zinc-blende BP (F-43m), (110) surface, 4.8 Å film by revPBE → electron work function 5.8 eV
CaF2-type cobalt disilicide(111) slab, d_slab = 12.3 Å by GGA-PBE → electron work function 5.0 eV [lab value: CoSi2 (Fm-3m): work function 4.77 eV (photoemission in ultrahigh vacuum)]
NiFe(11-20) slab (P-6m2), d_slab = 3.7 Å by GGA-PBE → electron work function 3.7 eV
TiMoP2 (Imm2), (010) surface, 9.8 Å film by DFT-LDA → electron work function 4.8 eV
TaW, (100) film, about 10 Å thick, with Nb for the outermost Ta by RPBE → electron work function 3.7 eV
zinc-blende gallium bismuthide(110) slab, d_slab = 11.4 Å by PBE+D3(BJ) → electron work function 4.1 eV
indium (In), (001)-oriented film, t ≈ 11 Å, outermost In atoms replaced with Cu by DFT-LDA → electron work function 4.3 eV
VMoN2(10-10) slab (P-3m1), d_slab = 9.6 Å by GGA-PBEsol → electron work function 4.4 eV
orthorhombic dicobalt phosphide(001) slab, d_slab = 9.8 Å by GGA-PBEsol → electron work function 4.9 eV
LuAl3 (P63/mmc), (0001) surface, 6.9 Å film by r²SCAN → electron work function 3.8 eV
L12 AuPd3(111) slab, d_slab = 9.1 Å by GGA-PBEsol → electron work function 5.4 eV
PdNi4 (C2/m), (100) surface, 10.8 Å film by GGA-PBEsol → electron work function 4.9 eV
Bi2Sb2Se3Te3, Cl substituting for Te (site 2 of 3) in a sheet, 1 in 6 by GGA-PBE (remark: doubtful) → electron work function 4.5 eV
Ag2CuSn(010) slab (Pm), d_slab = 6.9 Å by GGA-PBEsol → electron work function 4.6 eV
Li2Sn5(100) slab (P4/mbm), d_slab = 5.1 Å by vdW-DF-cx → electron work function 3.7 eV
PtCu(100) slab (C2/m), d_slab = 6.6 Å by DFT-LDA → electron work function 4.8 eV
NaPd3(100) slab (I4/mmm), d_slab = 3.9 Å by GGA-PBE → electron work function 3.4 eV
ScNbC2 (R-3m), (11-20) surface, 4.8 Å film by GGA-PBEsol → electron work function 3.8 eV
carbon (C) (R-3m), nanosheet, number of layers: 3 by rev-vdW-DF2 → electron work function 4.4 eV [lab value: C (graphene): work function 4.5 eV (monolayer, neutral graphene)]
ordered W0.6Mo0.4(100) slab (C2/m), d_slab = 10.6 Å by GGA-PBE → electron work function 3.6 eV
PdNiGeSi(100) slab (Pmn21), d_slab = 5.2 Å by r²SCAN → electron work function 4.5 eV
D022 NbPd3(100) slab (I4/mmm), d_slab = 5.8 Å by GGA-PBEsol → electron work function 4.7 eV
niobium arsenide (NbAs) (I41md), (110) slab, d_slab = 3.6 Å by DFT-LDA → electron work function 4.5 eV
Ta3CrSe8, nanosheet by GGA-PBEsol → electron work function 4.9 eV